According to DFT (PBEsol), orthorhombic MnNi5 in #65 has a calculated density of 9.052 g/cm^3, an avg. NN distance rNN of 2.452 Å, a lattice constant a of 3.483 Å, a b lattice parameter of 10.48 Å, a c lattice constant of 3.502 Å and a mean bond length between the Mn site and its 12 nearest neighbours of 2.474 Å. At the DFT-LDA level, monoclinic CoNb2O6 in #12 shows a magnetization M of 0.3 Bohr magnetons per atom. At the r2SCAN meta-GGA level, PuRhGa in P-62m (remark: not the ground state) shows a magnetization M of 1.7 Bohr magnetons per atom. According to PET-MAD-S 1.6 (machine-learned potential), SnGe14Si in R3m has a bulk modulus of 60 GPa. At the r2SCAN meta-GGA level, triclinic ScAu3O6 in #2 shows a calculated lowest direct band-gap energy E_dir of 1.266 eV. According to PET-OMAD-S (machine-learned potential), monoclinic YAgSe2 in #12 has a lowest zone-center optical phonon frequency (negative if imaginary) of 53.35 1/cm. According to rSCAN, ZrNbGa in I4/mmm has a calculated band gap of 0.0 eV. At the SevenNet-0 (machine-learned potential) level, tetragonal Sc2OsAg in #123 shows a C44 of 20.12 GPa, a ν (Hill average) of 0.404, a vL (polycrystal) of 3.894 km/s, a polycrystalline transverse sound velocity of 1.564 km/s and an elastic Debye temperature θD of 199.4 K. According to r2SCAN+rVV10+SOC, monoclinic C10F8N2 in #14 has a formation energy of -0.7 eV/atom. At the r2SCAN+D3(BJ) level, K6H2ClF3 in Cm shows a calculated lowest direct band-gap energy E_dir of 4.193 eV. According to DFT (PBEsol), orthorhombic Ti2Tl3 in #43 (shear strain of +2.4% between the [001] and [010] directions) has a density of states within about 0.2 eV of the Fermi energy of 0.718 states/eV per atom, a strain energy per atom of 1.363 meV/atom and a tangential stress of 0.871 GPa. At the DFT (PBEsol) level, orthorhombic FePtNiSi3 in #25 shows a calculated density of 8.094 g/cm^3, an avg. NN distance rNN of 2.326 Å, a lattice constant a of 3.773 Å, a b lattice parameter of 3.803 Å, a c lattice constant of 5.631 Å and a mean bond length between the Fe site and its 8 nearest neighbours of 2.352 Å. According to HSE06 hybrid DFT, monoclinic Pt3IrGe4 in #12 has a formation energy of -0.5 eV/atom. According to DFT (PBEsol), SrAuO2 in R-3m (remark: without LO-TO splitting) has a highest phonon wavenumber at q = 0 (without LO–TO splitting) of 679 1/cm. At the EAM (force field) level, tetragonal FePt9Cu2 in #123 shows a lowest zone-center optical phonon frequency (negative if imaginary) of 61.30 1/cm. At the rev-vdW-DF2 level, orthorhombic Cl in #64 shows a volume per atom of 26 A^3/atom. Measurements on it find a volume of 28.86 Å³/atom (113 K, diffraction). At the DFT-LDA level, orthorhombic CoNiAs in #62 shows a density of states within about 0.4 eV of the Fermi energy of 0.652 states/eV per atom. At the DFT (PBEsol) level, minium (Pb3O4) shows an electron band mass of 0.36 mₑ. According to DFT (PBEsol), orthorhombic Al2In2PAsSb2 in #38 has a volume per atom of 28 A^3/atom. At the r2SCAN+rVV10 level, trigonal GeW4Se10 in #164 shows a formation energy of -0.3 eV/atom. According to HISS, tetragonal DyCuPb in #93 (remark: doubtful: it includes the strain energy of another functional's geometry) has an energy relative to the ordered F-43m structure of -296.1 meV/atom. At the OFR2 level, rhombohedral Zr2WTi2C5 in #160 shows a calculated band gap of 0.0 eV. At the DFT (PBEsol) level, hexagonal TiB2 in #191 (in the InB2 lattice) shows a calculated band gap of 0.0 eV. Experiment gives unstrained TiB2 (phase not stated) a band gap of 0 eV (a metal, no gap). According to HSE06 hybrid DFT, tetragonal BaPd2Sb2 in #139 (+3.6% [100] uniaxial strain) has a calculated band gap of 0.0 eV.